First-principles data

At the DFT-r2SCAN level, the praseodymium cobalt aluminum oxide Pr2CoAlO6 (R-3, no. 148) (remark: 4f moments left out) shows a magnetic moment of 0.00 Bohr magnetons per atom.
At the r2SCAN+rVV10 level, LiTlPo (Pnma, no. 62) shows a magnetic moment of 0.00 Bohr magnetons per atom.
At the DFT-r2SCAN level, the aluminum germanide AlGe2 (P42/ncm, no. 138) shows a magnetic moment of 0.00 Bohr magnetons per atom.
According to DFT-r2SCAN, the Gd-Pd-Cd compound GdPd2Cd (Fm-3m, no. 225) has a magnetic moment of 0.00 Bohr magnetons per atom.
According to HSEsol, the cesium silver chloride Cs2AgCl4 (Cmce, no. 64) has a magnetic moment of 0.00 Bohr magnetons per atom.
According to DFT-r2SCAN, the titanium copper arsenide Ti5Cu3As6 (P-3m1, no. 164) has a magnetic moment of 0.00 Bohr magnetons per atom.
At the DFT-r2SCAN level, Hg (P63/mmc, no. 194) shows a magnetic moment of 0.00 Bohr magnetons per atom.
According to DFT-PBE, the niobium rhenium silicide NbReSi (P-62m, no. 189) has a magnetic moment of 0.00 Bohr magnetons per atom.
At the DFT-r2SCAN level, the Y-Ga compound YGa6 (P4/nbm, no. 125) shows a magnetic moment of 0.00 Bohr magnetons per atom.
According to DFT-r2SCAN, Mn2Nb(CN)8 (P422) has a magnetic moment of 0.47 Bohr magnetons per atom.
In experiments on Fe2CoSi (F-43m), the saturation moment per atom is 1.3 μB (polycrystal, 1.8 K, SQUID magnetometry). At the DFT-PBE level, inverse Heusler Fe2CoSi shows a magnetic moment of 1.24 Bohr magnetons per atom.
At the DFT-r2SCAN level, anti-Ruddlesden–Popper Ba4As2O (I4/mmm) shows a magnetic moment of 0.00 Bohr magnetons per atom.
At the HSEsol level, delafossite AgTaN2 shows a magnetic moment of 0.00 Bohr magnetons per atom.
At the DFT-r2SCAN level, PbZr(BO3)2 (R-3, no. 148) shows a magnetic moment of 0.00 Bohr magnetons per atom.
According to r2SCAN+rVV10, the cesium tantalum sulfide CsTa3S6 (P-62m, no. 189) has a magnetic moment of 0.04 Bohr magnetons per atom.
According to DFT-r2SCAN, the sodium barium copper oxide NaBa2CuO3 (P4/mmm, no. 123) has a magnetic moment of 0.00 Bohr magnetons per atom.
According to r2SCAN+U, the zinc manganese chloride ZnMn2Cl6 (P42/mnm, no. 136) has a magnetic moment of 0.00 Bohr magnetons per atom.
According to r2SCAN+rVV10, Ta2CN2 (P-3m1, no. 164) has a magnetic moment of 0.00 Bohr magnetons per atom.
According to r2SCAN+rVV10, LiC3I (P3, no. 143) has a magnetic moment of 0.00 Bohr magnetons per atom.
According to DFT-r2SCAN, the silver iron oxide Ag2FeO3 (Cmc21, no. 36) has a magnetic moment of 0.00 Bohr magnetons per atom.
At the DFT-r2SCAN level, LaAl3 (Pm-3m) shows a magnetic moment of 0.00 Bohr magnetons per atom.
According to r2SCAN+rVV10, ordered Ba0.5Ca0.5Be2N2 (P4/mcc, no. 124) has a magnetic moment of 0.00 Bohr magnetons per atom.
According to r2SCAN+rVV10, α-MnO(OH) has a magnetic moment of 0.00 Bohr magnetons per atom.
At the DFT-r2SCAN level, delafossite AgCoO2 (R-3m) shows a magnetic moment of 0.00 Bohr magnetons per atom.